r2SCAN meta-GGA run on CsNaSn2 [P21/c, #14] finished: magnetic moment per atom = 0.00 Bohr magnetons per atom
r²SCAN+U run on molybdenum tribromide (MoBr3) [Pm-3m, #221] finished: formation energy from the elements = -0.54 eV per atom [measured: MoBr3 (phase not stated): formation enthalpy = -284 kJ/mol (298 K)]
r²SCANh run on Li2CaSiO4 [I-42m] finished: volume per atom = 10.2 Å3/atom [measured: volume = 10.33 Å³/atom (diffraction)]
DFT (PBE) run on OsBe2 [P-62m] finished: formation energy from the elements = 0.10 eV per atom
PBE0 run on TlAlF6 [R-3] finished: volume per atom = 13.7 Å3/atom
HSE06 hybrid DFT run on CoKO2 [I-42d, #122] finished: largest atom-resolved magnetic moment = 2.84 μ_B, saturation magnetisation μ_0M_s = 0.00 T, FM stabilisation energy against the most favourable competing order = -285 meV per magnetic atom
r2SCAN meta-GGA run on AlIrTi [Pnma, #62] finished: calculated bandgap = 0.00 eV
r2SCAN meta-GGA run on cesium periodate (CsIO4) [I41/amd, #141] finished: mass density = 4.06 g/cc, cohesive energy (E_coh) = 2.95 eV per atom [measured: CsIO4 (Pnma): density = 4.259 g/cm³ (288 K)]
r2SCAN meta-GGA run on Th3As4 [I-43d] finished: formation energy from the elements = -1.55 eV per atom
r2SCAN meta-GGA run on B4H3Ni8 [P-42m, #111] finished: volume per atom = 7.3 Å3/atom
DFT (PBE) run on arsenic (As) [I4/mmm, #139] finished: mass density = 5.96 g/cc, E_hull (compound itself excluded from the hull) = 193 meV/atom, cohesive energy (E_coh) = 2.78 eV per atom, DOS(EF) = 0.50 per eV per atom [measured: As (R-3m): cohesive energy = 3 eV per atom; As (grey, trigonal, R-3m): density = 5.73 g/cm³ (298 K)]
HSE06 hybrid DFT run on C2CuN2Na [P3m1, #156] finished: calculated minimum vertical gap between the valence and conduction bands = 3.79 eV
r2SCAN meta-GGA run on rocksalt scandium bismuthide [Fm-3m, #225] finished: formation energy from the elements = -0.84 eV per atom
r²SCAN+U+rVV10 run on BrCl3MgMn [Cc, #9] finished: volume per atom = 22.8 Å3/atom
r²SCAN+U run on F12V5 [P312, #149] finished: magnetic moment per atom = 0.41 Bohr magnetons per atom
r2SCAN meta-GGA run on Ge3ScY [C2221, #20] finished: formation energy from the elements = -0.73 eV per atom
r²SCAN+U run on Cl6MnRa2 [R-3, #148] finished: mass density = 4.75 g/cc, E_hull (compound itself excluded from the hull) = 24 meV/atom
r²SCAN+rVV10 run on AuCl6Cs2I [P21/c, #14] finished: volume per atom = 33.8 Å3/atom
r²SCAN+rVV10 run on Al10MgNa2O17 [R3m, #160] finished: mass density = 3.33 g/cc, E_hull (compound itself excluded from the hull) = 13 meV/atom, cohesive energy (E_coh) = 6.20 eV per atom [measured: Al10MgNa2O17 (β''-Al2O3, R-3m): density = 3.3 g/cm³]
HSE06 hybrid DFT run on Fr2TiF6 [R-3m] finished: volume per atom = 21.9 Å3/atom
r2SCAN meta-GGA run on As3Co3Mn2Mo [Imm2, #44] finished: largest atom-resolved magnetic moment = 3.72 μ_B, saturation magnetisation μ_0M_s = 0.72 T, unsigned degree of spin polarisation at EF = 100 %, FM stabilisation energy against the most favourable competing order = 42 meV per magnetic atom
PBE disordered spins, mean field run on Mn2Si3Zr3 [Cmcm, #63], transition: Néel finished: mean-field estimate of T_N from the spin-disordered state = 287 K
DFT (PBE) run on lead metasilicate (PbSiO3) [P212121, #19] finished: magnetic moment per atom = 0.00 Bohr magnetons per atom
r2SCAN meta-GGA run on RbLi3TiO4 [P-1] finished: formation energy from the elements = -2.48 eV per atom
HSE06 hybrid DFT run on Mg2S5Y2 [Cmcm, #63] finished: calculated bandgap = 2.56 eV
r2SCAN meta-GGA run on Sc8Ru3Rh3Si2 [Pm-3m] finished: volume per atom = 16.7 Å3/atom
HSE06 hybrid DFT run on AgAs2AuBa2 [P-3m1, #164] finished: volume per atom = 27.8 Å3/atom
HSE06 hybrid DFT run on sodium chromate (Na2CrO4) [Fd-3m, #227] finished: calculated bandgap = 4.17 eV
DFT (PBE) run on B8Re2V5 [Immm, #71] finished: K0 = 304 GPa
r2SCAN meta-GGA run on gamma-dicalcium silicate finished: formation energy from the elements = -3.33 eV per atom [measured: formation enthalpy = -553.6 kcal/mol (γ, 298 K)]
DFT (PBE) run on HfOs3 [Pm-3m, #221] finished: volume per atom = 15.7 Å3/atom
r2SCAN meta-GGA run on NaBaFe2O6 [P1] finished: volume per atom = 11.8 Å3/atom